{"compound": "2H-WSSe", "system": "(0001) plane strained biaxially by +2%, remaining dimensions unchanged", "lab value": "WSSe (Janus 2H-type monolayer, P3m1): highest zone-centre phonon = 423 cm⁻¹ (monolayer, 10 K, Raman)", "method": "PET-OMat-S+D3(BJ) (machine-learned potential)", "remark": "without LO-TO splitting", "maximum zone-center phonon frequency (no LO-TO splitting) [cm-1]": 413}